PBE+D3(BJ) run on Ga2SeS [P-3m1] finished: a-axis lattice constant = 3.680 angstrom, lattice parameter c = 15.66 angstrom, density = 4.529 g/cm3, mean nearest-neighbour distance = 2.408 angstrom, mean interlayer distance = 7.829 angstrom
PBEsol run on Ga5W2, (100)-oriented film, thickness: approx. 14 Å finished: a-axis lattice constant = 2.702 angstrom, cell length b = 9.077 angstrom, mean nearest-neighbour distance = 2.623 angstrom, thickness excluding van der Waals radii = 12.78 angstrom
PBE run on Hf4CN3 [Cmmm] finished: a-axis lattice constant = 6.473 angstrom, cell length b = 9.150 angstrom, lattice parameter c = 3.236 angstrom
PBEsol run on PdCd3 [Pm-3m], Pt substituting for Pd, 1 in 8 finished: a-axis lattice constant = 4.169 angstrom, average nearest-neighbor distance at the 12-coordinate dopant site = 2.947 angstrom, change in average atomic volume = 0.078 %
r2SCAN run on WTaN2 [Pmm2], O replacing N (O_N) (next to 4 Ta and 2 W), 12.5% O-doped finished: a-axis lattice constant = 2.892 angstrom, cell length b = 2.894 angstrom, lattice parameter c = 5.095 angstrom, average nearest-neighbor distance at the 6-coordinate dopant site = 2.283 angstrom, change in average atomic volume = 1.298 %
PBE run on MoW2Si6 [C222] finished: a-axis lattice constant = 4.613 angstrom, cell length b = 7.997 angstrom, lattice parameter c = 6.633 angstrom, density = 8.580 g/cm3, mean nearest-neighbour distance = 2.572 angstrom, closest atom–atom distance = 2.566 angstrom
r2SCAN run on Al2GaIn2P5 [Cm], Sb replacing P (Sb_P) (site 3 of 5), substitution level 1/15 finished: a-axis lattice constant = 6.958 angstrom, cell length b = 4.018 angstrom, lattice parameter c = 16.58 angstrom, average nearest-neighbor distance at the 4-coordinate dopant site = 2.613 angstrom, change in average atomic volume = 2.333 %
PBE run on C15 Ni2Lu, Sc replacing Lu (Sc_Lu), 25% Sc-doped finished: a-axis lattice constant = 7.049 angstrom, average nearest-neighbor distance at the 16-coordinate dopant site = 2.942 angstrom, change in average atomic volume = -1.784 %
PBE run on Si2CGe [R3m] finished: a-axis lattice constant = 3.459 angstrom, lattice parameter c = 17.95 angstrom, density = 3.772 g/cm3, mean nearest-neighbour distance = 2.050 angstrom, closest atom–atom distance = 1.918 angstrom
PBEsol run on C15 Zn2Hf [Fd-3m], Nb replacing Hf (Nb_Hf), substitution level 1/8 finished: a-axis lattice constant = 7.208 angstrom, average nearest-neighbor distance at the 16-coordinate dopant site = 2.998 angstrom, change in average atomic volume = -1.059 %
r2SCAN run on Ga2AsSb [P3m1] finished: a-axis lattice constant = 4.168 angstrom, lattice parameter c = 6.876 angstrom
PBE+D3(BJ) run on WMoTe4 [Pmn21] finished: a-axis lattice constant = 3.477 angstrom, cell length b = 6.290 angstrom, lattice parameter c = 13.31 angstrom, density = 9.012 g/cm3, mean nearest-neighbour distance = 2.731 angstrom, mean interlayer distance = 6.657 angstrom
PBE run on Al3In2As4Sb [Cm], Si replacing As (Si_As) (site 4 of 4), substitution level 1/12 finished: a-axis lattice constant = 7.278 angstrom, cell length b = 4.227 angstrom, lattice parameter c = 17.70 angstrom, average nearest-neighbor distance at the 4-coordinate dopant site = 2.470 angstrom, change in average atomic volume = -0.687 %
r2SCAN+D3(BJ) run on Hf2SSe2Te [P3m1] finished: a-axis lattice constant = 3.767 angstrom, lattice parameter c = 12.60 angstrom
PBEsol run on Al2Cu3 [C2/m] finished: a-axis lattice constant = 8.636 angstrom, cell length b = 2.960 angstrom, lattice parameter c = 6.312 angstrom, density = 6.392 g/cm3, mean nearest-neighbour distance = 2.524 angstrom, angle between the a and c axes of the conventional cell = 128.0 ° [lab value: Al2Cu3 (δ): density 6.25 g/cm³]
PBE run on Zr2HfN3 [I4/mmm] finished: a-axis lattice constant = 3.235 angstrom, lattice parameter c = 13.74 angstrom
PBE+D3(BJ) run on Sn2Zr2SSe7 [Cm] finished: a-axis lattice constant = 11.92 angstrom, cell length b = 7.516 angstrom, lattice parameter c = 8.779 angstrom, density = 5.597 g/cm3, mean nearest-neighbour distance = 2.653 angstrom, angle between the a and c axes of the conventional cell = 130.7 °
r2SCAN run on PbCdSTe [R3m], Bi replacing Pb (Bi_Pb), substitution level 1/7 finished: a-axis lattice constant = 4.263 angstrom, lattice parameter c = 20.77 angstrom, average nearest-neighbor distance at the 6-coordinate dopant site = 3.054 angstrom, change in average atomic volume = 0.298 %
PBE run on InAl6GeP6As2 [P1], two dopants in close proximity finished: a-axis lattice constant = 7.995 angstrom, cell length b = 8.033 angstrom, lattice parameter c = 11.82 angstrom, shortest Ge–Ge distance = 3.879 angstrom
PBE run on MoCrN2 [Pmm2] (remark: doubtful) finished: a-axis lattice constant = 2.730 angstrom, cell length b = 2.794 angstrom, lattice parameter c = 4.811 angstrom, density = 7.965 g/cm3, mean nearest-neighbour distance = 2.096 angstrom, average distance between Mo and its 6 nearest neighbours = 2.135 angstrom
r2SCAN run on beta-MoSi2, Sn replacing Mo (Sn_Mo), substitution level 1/9 finished: a-axis lattice constant = 4.652 angstrom, lattice parameter c = 6.616 angstrom, average nearest-neighbor distance at the 10-coordinate dopant site = 2.745 angstrom, change in average atomic volume = 3.808 %
PBEsol run on NaBS2 [P21/c] finished: a-axis lattice constant = 7.230 angstrom, cell length b = 5.458 angstrom, lattice parameter c = 10.79 angstrom
rev-vdW-DF2 run on 2H-MoTe2 [P63/mmc], vanadium replacing Mo, biaxial ε_∥ = +1% on (0001), doping level 1/8 finished: a-axis lattice constant = 3.570 angstrom, lattice parameter c = 13.74 angstrom, average nearest-neighbor distance at the 6-coordinate dopant site = 2.696 angstrom, change in average atomic volume = -1.751 %
PBE run on SnGeO4 [P2/c] finished: a-axis lattice constant = 4.608 angstrom, cell length b = 5.593 angstrom, lattice parameter c = 5.056 angstrom, density = 6.514 g/cm3, mean nearest-neighbour distance = 1.934 angstrom, angle between the a and c axes of the conventional cell = 92.53 °
LDA run on SnAgAu2 [P-6m2] finished: a-axis lattice constant = 4.155 angstrom, lattice parameter c = 5.502 angstrom
PBE+D3(BJ) run on black As, substitutional Zn dopant (Zn_As), substitution level 1/24 finished: a-axis lattice constant = 3.727 angstrom, cell length b = 10.84 angstrom, lattice parameter c = 4.292 angstrom, average nearest-neighbor distance at the 3-coordinate dopant site = 2.445 angstrom, change in average atomic volume = -0.316 %
r2SCAN run on TiZr2HfO8 [Fmm2], Cl replacing O (Cl_O) (4-fold site), substitution level 1/16 finished: a-axis lattice constant = 7.217 angstrom, cell length b = 7.439 angstrom, lattice parameter c = 10.82 angstrom, mean nearest-neighbor distance d_NN of the dopant site = 2.544 angstrom, change in average atomic volume = 8.711 %
r2SCAN+D3(BJ) run on CdSn5O6 [Pmm2] finished: a-axis lattice constant = 3.787 angstrom, cell length b = 11.34 angstrom, lattice parameter c = 4.693 angstrom
PBE+D3(BJ) run on W2S3Se [P3m1], In substituting for W (next to 6 S), 1 in 8 finished: a-axis lattice constant = 3.260 angstrom, lattice parameter c = 12.14 angstrom, average nearest-neighbor distance at the 6-coordinate dopant site = 2.552 angstrom, change in average atomic volume = 3.514 %
PBEsol run on GaScYN3 [Imm2] finished: a-axis lattice constant = 3.196 angstrom, cell length b = 4.662 angstrom, lattice parameter c = 9.494 angstrom, density = 5.765 g/cm3, mean nearest-neighbour distance = 2.193 angstrom, average distance between Ga and its 6 nearest neighbours = 2.242 angstrom
PBEsol run on Ga2CdPdSr [Cmme] finished: a-axis lattice constant = 6.230 angstrom, cell length b = 6.245 angstrom, lattice parameter c = 10.88 angstrom
r2SCAN run on 4H-Ag [P63/mmc] finished: a-axis lattice constant = 2.907 angstrom, lattice parameter c = 9.482 angstrom [lab value: a = 2.886, c = 10 Å (diffraction)]